First-principles data

Within DFT-HSE06, AgPd4Sr (space group F-43m) is found to have a theoretical E_gap of 0.0 eV. Within DFT-PBEsol, MgCu2SiS2Te2 (space group C2) is found to have a volume per atom of 22 Å^3/atom. AlGaMnTi (space group I4/mmm) was studied in PBEsol+SOC, where its density of electronic states g(E) within roughly 0.4 eV on either side of the Fermi level equals 0.704 states/eV per atom, its largest local magnetic moment (spin contribution) equals 2.323 μ_B and its maximum absolute m_orb over all atomic sites equals 0.021 μ_B. Within DFT-r2SCAN, O5SSrTa2 (space group Cm) is found to have an average electronic part of the relative permittivity of 4.282 and a mean long-wavelength refractive index of 2.069. Within DFT-HSE06, Ge3O8Ti (space group P2/m) is found to have a theoretical E_gap of 3.1 eV. Within DFT-PBEsol, ordered AlAs0.4Sb0.6 (space group I-4m2) (+2% biaxial strain in the (001) plane, other dimensions held) is found to have a theoretical minimum direct band gap of 0.680 eV. rock-salt cadmium oxide (-1.5% biaxial strain in the (110) plane) was studied in rev-vdW-DF2, where its density of electronic states g(E) within roughly 0.2 eV on either side of the Fermi level equals 0.221 states/eV per atom, its mean Fermi velocity ⟨v_F⟩ equals 2.234 10⁵ m/s, its strain energy equals 3.655 meV atom⁻¹ and its ⟨σ_∥⟩ (tension positive) equals -2.939 GPa. Within DFT-PBEsol, NbN (niobium nitride) (space group Cm) is found to have a density of electronic states g(E) within roughly 0.2 eV on either side of the Fermi level of 0.393 states/eV per atom, a mean Fermi velocity ⟨v_F⟩ of 2.577 10⁵ m/s, a direction-averaged Drude plasma frequency of 2.668 eV and a ρ_0λ averaged over transport directions of 22.39 10⁻¹⁶ Ω m². Experimentally, NbN (Fm-3m) has a plasma energy of 8.89 eV (film, Drude-Lorentz fit to a published dielectric function). Br2Cl4STl2 (space group I4/mmm) was studied in PET-OMAD-S (machine-learned potential), where its bulk elastic modulus equals 20 GPa. GeLaNiZn (space group R3m) was studied in PBEsol+DMFT, where its largest long-lived d-shell local moment in the paramagnetic state equals 0.036 μ_B, its largest instantaneous d-shell moment m_inst equals 0.952 μ_B and its quasiparticle mass enhancement equals 1.101. Within DFT (LDA), Al2SnTe (space group I-42d) is found to have a theoretical minimum direct band gap of 1.174 eV. Within DFT-HSE06, ordered Cs0.5Rb0.5CdAs (space group P-3m1) is found to have a theoretical E_gap of 0.5 eV. Cu5Ti (space group Cmmm) was studied in DFT-PBEsol, where its density of electronic states g(E) within roughly 0.2 eV on either side of the Fermi level equals 0.764 states/eV per atom, its VRH shear modulus G equals 50.71 GPa, its Hill-averaged Young's modulus equals 137.5 GPa, its Poisson's ratio ν_H in the Hill approximation equals 0.356, its polycrystalline longitudinal sound velocity equals 5.219 km s⁻¹ and its transverse elastic wave velocity in the polycrystal equals 2.470 km s⁻¹. ordered Hf3Te0.5Se1.5 (space group Amm2) was studied in optB88-vdW (remark: doubtful: it includes the strain energy of another functional's geometry), where its E_form equals -0.9 eV per atom. ordered NaMg0.5Zn0.5Sb0.5As0.5 (space group Pmm2) was studied in DFT-HSE06, where its theoretical E_gap equals 0.9 eV. Within DFT-PBEsol, TiMoPd (space group P4/nmm) is found to have an E_form of -0.4 eV per atom.